Computed values

cubic Sr (Im$\bar{3}$m); DFT-PBEsol; lattice constant a 4.670 Å; density 2.857 g/cm³; mean distance to the nearest neighbour 4.044 Å; mean distance from Sr to its 8 nearest neighbours 4.044 Å [experiment: a = 4.84 Å (BCC, above 557 C), density = 2.52 g/cm³ (γ, bcc, high-temperature phase, actual measurement temperature unclear)]
rhombohedral InGaO$_{3}$ (0001) (R$\bar{3}$), thickness t = 19.1 Å; WC; ionization potential 6.2 eV
galena (PbS) (Fm-3m), neutral Cu interstitial, 32-atom cell, Pb-rich; SevenNet-l3i5 (machine-learned potential); formation energy 0.8 eV
cubic Mg$_{2}$AuCd (1 1 0) (Fm$\bar{3}$m), thickness t = 4.7 Å; RPBE (remark: doubtful: it includes the strain energy of another functional's geometry); surface energy 0.5 J/m²
GeSc2SeTe3 (Imm2), (010) surface, 5.7 Å film; HSEsol; calculated smallest direct gap 1.529 eV
rhombohedral BiSb (R3m), neutral bismuth vacancy (V$_{\mathrm{Bi}}$), supercell size: 32 atoms, chemical potential limit: Bi-rich; DFT-PBEsol; formation energy 1.8 eV
orthorhombic V$_{2}$B$_{3}$ (0 0 1) (Cmcm), thickness t = 8.9 Å; DFT-PBE; density of states within about 0.2 eV of the Fermi level 0.449 states/eV per atom
hcp Re (11$\bar{2}$0), thickness t = 9.7 Å; EAM (force field); surface energy 2.9 J/m²
Co2Pd (Immm), (100) surface, 3.9 Å film; DFT-PBEsol; density of states within about 0.2 eV of the Fermi level 1.187 states/eV per atom; spin polarisation near the Fermi level -71.59 %; largest spin moment on one atom 1.979 μB
CsCl-type LiHg (Pm$\bar{3}$m), neutral antisite lithium on the mercury sublattice (Li$_{\mathrm{Hg}}$), supercell size: 32 atoms; DFT (r2SCAN); density of states within about 0.4 eV of the Fermi level 0.308 states/eV per atom
monoclinic YScNb$_{2}$O$_{8}$ (P2); DFT-PBEsol; volume 12 Å³ per atom
rhombohedral Ni$_{3}$Cu$_{3}$Al$_{2}$ (R$\bar{3}$m); DFT-PBE; formation energy -0.3 eV per atom
monoclinic ordered GeS$_{0.25}$Se$_{0.5}$Te$_{0.25}$ (Pm); rVV10; calculated widest gap near the Fermi level 0.686 eV; calculated gap between filled and empty levels 0.686 eV
LiBeAs (P4/nmm), (100) surface, 7.5 Å film; DFT-PBEsol; surface energy 0.7 J/m²
rhombohedral Ga$_{3}$P$_{3}$H$_{2}$ (R3m), nanosheet, layer count 1; r2SCAN+rVV10; calculated band gap 1.7 eV
monoclinic GaAlO$_{3}$ (Cm); PBE+D3; calculated band gap 3.2 eV [experiment: GaAlO3 (alloy, R-3c): band gap = 6.45 eV (film, XPS energy-loss onset)]
rhombohedral ordered Mg$_{0.2}$Zn$_{0.8}$S$_{0.8}$Se$_{0.2}$ (11$\bar{2}$0) (R3m), thickness t = 5.8 Å; DFT-PBEsol; surface energy 0.5 J/m²
monoclinic HfPtS$_{2}$Se$_{2}$ (Pm), neutral antisite sulfur on the platinum sublattice (S$_{\mathrm{Pt}}$), relative to the pure elements, supercell of 24 atoms; PET-OMAD-S (machine-learned potential) (remark: doubtful: it includes the strain energy of another functional's geometry); formation energy 2.0 eV
ZnRh$_{2}$O$_{4}$ spinel, neutral rhodium vacancy (V$_{\mathrm{Rh}}$), supercell size: 56 atoms; DFT-PBE; net spin moment of the cell 0.999 μB; largest spin moment on one atom 0.084 μB
monoclinic TaNb$_{2}$Co$_{8}$Al (Cm); MACE-MPA-0 (machine-learned potential); bulk modulus 226 GPa
hexagonal MgB$_{2}$, neutral boron vacancy (V$_{\mathrm{B}}$), supercell size: 24 atoms, chemical potential limit: B-rich; DFT (LDA); formation energy 1.9 eV
monoclinic ordered Mg$_{0.25}$Zn$_{0.75}$GeO$_{3}$ (C2); DFT (LDA) (remark: doubtful); hole mass (harmonic mean over directions) 2.362 m_e
monoclinic Na$_{2}$Be$_{2}$O$_{3}$ (0 0 1) (P2$_{1}$/c), thickness t = 4.9 Å; r2SCAN+D3(BJ); ionization potential 4.9 eV
stishovite (SiO$_{2}$), (1 0 1) facet, thickness t = 11.3 Å; rVV10; electron affinity 3.4 eV [experiment: SiO2 (amorphous): electron affinity = 0.9 eV (298 K)]